{"compound": "NbRu₅NiAl₅", "space_group": "I-4m2", "system": "neutral interstitial N atom (Nᵢ), 24-atom supercell, referenced to the pure elements", "method": "HSE", "remark": "doubtful: it includes the strain energy of another functional's geometry", "defect formation enthalpy ΔHf [eV]": 1.32}
{"compound": "Mg₂Pt₃Al(010) surface", "space_group": "Cmmm", "system": "film thickness 12.3 Å", "method": "r²SCAN", "⟨dNN⟩ [Å]": 2.648, "film thickness t from the outermost nuclear positions [Å]": 10.72, "smallest interatomic separation [Å]": 2.540}
{"compound": "Ga₄SnSb₂Te", "space_group": "I-42m", "system": "P at the Te position (P_Te), sublattice concentration 1/4", "method": "r²SCAN", "substitutional energy [eV]": 0.39}
{"compound": "Ga2Te5", "space_group": "I4/m", "system": "Pt substituting for Te (4-fold site), 1 in 20", "experiment": "Ga2Te5 (I4/m): smallest direct gap 1.36 eV (film, optical absorption corrected for scattering)", "method": "GGA-PBEsol", "computed largest Eg near the Fermi energy [eV]": 0.737, "computed energy separation between the highest filled and lowest empty states [eV]": 0.737}